First-principles data

formula, symmetry, system, method, remark, volume [Å³/atom], measured
β-InSe, -, -, r²SCAN+D3(BJ)-ATM, -, 30, -
rock-salt ScSe, Fm-3m, -, MACE-MPA-0 (machine-learned potential), -, 20, volume = 20.09 Å³/atom (diffraction)
B4SnZn, Pmmm, -, PET-MAD-S 1.6 (machine-learned potential), doubtful: it relaxed to a cell whose proportions differ from the given one's by over 8%, 11, -
NbWAl6, P4/mmm, at 16 GPa, DFT-PBEsol, -, 14, -